Simulation summary

Calculations on YSc₂Al₂N₅ (R3m, rhombohedral) with r²SCAN+rVV10 yield a calculated widest gap near the Fermi level of 0.678 eV and a calculated gap between filled and empty levels of 0.678 eV. Calculations on antifluorite lithium sulfide (Fm3̄m, cubic) with PBE0@PBE yield a calculated widest gap near the Fermi level of 4.992 eV and a calculated gap between filled and empty levels of 4.992 eV. Calculations on In-site Pb in InGaN₂ (P4̄m2, tetragonal) (at a (001) biaxial strain of -0.5% (ordered structure's axes), site fraction 1/8) with DFT (PBE) (remark: doubtful) yield a calculated widest gap near the Fermi level of 0.588 eV. In the lab, In0.5Ga0.5N (alloy, wurtzite, P63mc) shows a band gap of 1.75 eV (film, 295 K, optical absorption). Calculations on Be-site Al in BeLa₃PS₄ (P4̄3m, cubic) (1-in-4 replacement) with DFT (PBEsol) yield a calculated widest gap near the Fermi level of 1.522 eV and a calculated gap between filled and empty levels of 0.000 eV. With hybrid DFT (HSE06), we obtain for beta-silicon nitride a calculated widest gap near the Fermi level of 5.799 eV and a calculated gap between filled and empty levels of 5.799 eV. Experimentally, Si3N4 (amorphous) has a band gap of 5.0 eV (stoichiometric). With DFT (LDA), we obtain for a neutral O interstitial in titanium dioxide (Imma, orthorhombic) (+3% biaxial strain in the (100) plane, 30-atom supercell) a calculated widest gap near the Fermi level of 2.326 eV and a calculated gap between filled and empty levels of 2.326 eV. As measured, TiO2 (TiO2(B)) has a band gap of 3.0 eV (n-type). With DFT (r2SCAN), we obtain for magnesium chloride (P4₂/mnm, tetragonal) (at a (001) biaxial strain of -1%) a calculated widest gap near the Fermi level of 5.422 eV and a calculated gap between filled and empty levels of 5.422 eV. In the lab, unstrained MgCl2 (R-3m) shows a band gap of 9.2 eV. Calculations on the neutral Hf vacancy (site 2 of 2) in Hf₃ZrS₈ (C2/m, monoclinic) (24-atom supercell) with DFT (LDA) (remark: doubtful: the moment doesn't fit the electron count, so bands are partly filled on this k-mesh) yield a calculated widest gap near the Fermi level of 0.238 eV and a calculated gap between filled and empty levels of 0.000 eV. Calculations on Cs₂Mg₂Br₃I₃ (P6̄m2, hexagonal) with PBE+D3 yield a calculated widest gap near the Fermi level of 3.574 eV and a calculated gap between filled and empty levels of 3.574 eV. With AM05, we obtain for N substituting for C (site 2 of 3) in SiGe5C6 (P31m) (1 in 18) a calculated widest gap near the Fermi level of 2.014 eV and a calculated gap between filled and empty levels of 0.000 eV. Calculations on MgZn₂O₃ (Cm, monoclinic) with DFT (r2SCAN) yield a calculated widest gap near the Fermi level of 2.077 eV and a calculated gap between filled and empty levels of 2.077 eV. In the lab, MgZn2O3 (alloy, P63mc) shows a band gap of 3.99 eV (film, optical transmission). Calculations on AgBiMo₂O₈ (I4̄, tetragonal) with hybrid DFT (HSE06) yield a calculated widest gap near the Fermi level of 3.341 eV and a calculated gap between filled and empty levels of 3.341 eV.